Q: What does r2SCAN+SOC give for a neutral missing Nb atom in Ti-Nb-Pd compound Ti2NbPd in P4/mmm (32-atom cell, from the pure elements) (remark: doubtful: it includes the strain energy of another functional's geometry)?
A: The E_form is 2.7 eV.

Q: What does DFT (PBEsol) give for TeSe2O6 in P2_1/c?
A: The calculated band-gap energy is 1.8 eV.

Q: What does DFT-LDA give for the (101) face of chromium nitride in I4/m (8.5 Å film)?
A: The calculated band-gap energy is 0.0 eV.

Task: estimate the DD-RSH-CAM result for Se incorporated on the S sublattice (site 1 of 3) in Ba2CdS3 (barium cadmium sulfide) in Pnma (1 in 24).
Answer: calculated width of the largest electronic gap close to E_F 3.743 eV and calculated energy of the lowest unoccupied state relative to the highest occupied state 3.743 eV

Task: estimate the DFT (PBEsol) result for Mn incorporated on the Ni sublattice in Ti2NiB2 (titanium nickel boride) in P4/mbm (1 in 8).
Answer: substitution energy -0.1 eV

Q: What does DFT (PBEsol) give for a neutral Fe-on-La antisite in LaFeO3 in Imma (40-atom cell)?
A: The average DOS within approximately ±0.4 eV of the Fermi level is 0.588 states/eV per atom, the near-E_F spin polarization is -62.25 %, the M_tot per cell is 27.88 μ_B and the largest atomic spin magnetic moment is 3.592 μ_B.

Task: estimate the PBEsol+DMFT result for a thin (10-11)-oriented layer of Co-Ni-Al compound CoNi2Al2 (about 9 Å thick (on the ordered crystal's own axes)).
Answer: largest lasting magnetic moment of any d shell in the paramagnetic regime 0.378 μ_B, maximum instantaneous local moment of a d shell 1.392 μ_B and quasiparticle mass renormalization 1.700

Q: What does SevenNet-l3i5 (machine-learned potential) give for Cd2K2STe2 in C2/m?
A: The Voigt–Reuss–Hill shear modulus is 6.90 GPa, the modulus of elasticity (Hill average) is 18.05 GPa, the Poisson's ratio (Voigt–Reuss–Hill average) is 0.307, the longitudinal sound velocity v_l (polycrystalline) is 2.495 km/s, the transverse sound velocity v_t of the polycrystalline aggregate is 1.315 km/s and the Debye temperature from elastic constants is 133.7 K.

Task: estimate the r2SCAN+D3(BJ)-ATM result for a neutral In vacancy (site 1 of 2) in In3Al2N5 in R-3m (40-atom cell).
Answer: M_tot per cell 3 μ_B and largest atomic spin magnetic moment 0.428 μ_B

Task: estimate the DFT (r2SCAN) result for the (100) face of Y5CS5 in C2/m (17.2 Å film).
Answer: average DOS within approximately ±0.2 eV of the Fermi level 0.243 states/eV per atom

Task: estimate the hybrid DFT (HSE06) result for ordered Zn0.75Cd0.25S in Pm.
Answer: calculated band-gap energy 2.9 eV
When Zn0.75Cd0.25S (alloy, P63mc) is measured, the band gap is 3.2 eV (film, optical absorption).

Q: What does DFT (r2SCAN) give for a neutral Cd vacancy (next to 4 S) in Cd6S5Se in C222 (24-atom cell)?
A: The mean outward relaxation of the nearest neighbours around the defect is -0.003 Å and the maximum displacement of a host atom from its unrelaxed position is 0.066 Å.